DFT-HSE06 predicts that Mg2 O3 Sr1 (Immm, No. 71) has a computed direct gap Eg,dir of 4.982 eV.
r2SCAN0 predicts that Mg2 N2 Sr1 (P3̄m1, No. 164) (+2% (0001) biaxial strain, out-of-plane dimension fixed) has a computed direct gap Eg,dir of 3.827 eV, a total energy per atom referenced to zero strain of 8.744 meV atom⁻¹ and an average of the two in-plane principal stresses (tension taken as positive) of 4.922 GPa.
DFT-HSE06 predicts that Ge1 O4 Ti1 (Pmc2₁, No. 26) (remark: doubtful: it relaxed to a cell whose proportions differ from the given one's by over 8%) has a computed direct gap Eg,dir of 4.595 eV.
DFT-r2SCAN predicts that ordered Ba₀.₅Sr₀.₅SnN₂ (I4̄, No. 82) (uniaxially strained by +0.5% along [110]) has a computed direct gap Eg,dir of 1.682 eV.
DFT-HSE06 predicts that platinum pernitride (Pa3̄, No. 205) (+2.4% (001) biaxial strain, out-of-plane dimension fixed) has a computed direct gap Eg,dir of 1.966 eV.
DFT-r2SCAN predicts that CsTlZrF6 (P312) has a computed direct gap Eg,dir of 5.699 eV.
DFT-HSE06 predicts that AgTlI2 (I4/mcm) (at 1 GPa) has a computed direct gap Eg,dir of 2.078 eV.
DFT-PBEsol predicts that As1 Ba1 F1 Mg1 (P4/nmm, No. 129) has a computed direct gap Eg,dir of 1.488 eV.
HISS predicts that Al1 Ga3 N3 P1 (Pm, No. 6) has a computed direct gap Eg,dir of 1.384 eV.
DFT (LDA) predicts that ZrSSe (C2/m) has a computed direct gap Eg,dir of 0.466 eV.
DD-RSH-CAM gives PF3 (Ama2) (at 2 GPa) a computed direct gap Eg,dir of 10.75 eV.
DFT-PBEsol predicts that ordered Rb₀.₅Na₀.₅LiSe (P4mm, No. 99) has a computed direct gap Eg,dir of 2.000 eV.
WC predicts that La1 Lu1 O6 Y2 (P3m1, No. 156) (-1.5% (0001) biaxial strain) has a computed direct gap Eg,dir of 4.073 eV.
B3PW91 predicts that Ag2 Ge1 Mg1 S4 (I4̄2m, No. 121) has a computed direct gap Eg,dir of 2.322 eV.
DFT-HSE06 gives LiO (P42/mnm) a computed direct gap Eg,dir of 5.950 eV. Experimentally, LiO (P63/mmc) has an optical gap of 3.0 eV (powder, 295 K, UV/Vis diffuse reflectance).
DFT-HSE06 predicts that In5 N1 P4 (R3m, No. 160) (uniaxially strained by -3% along [0001]) has a computed direct gap Eg,dir of 0.207 eV.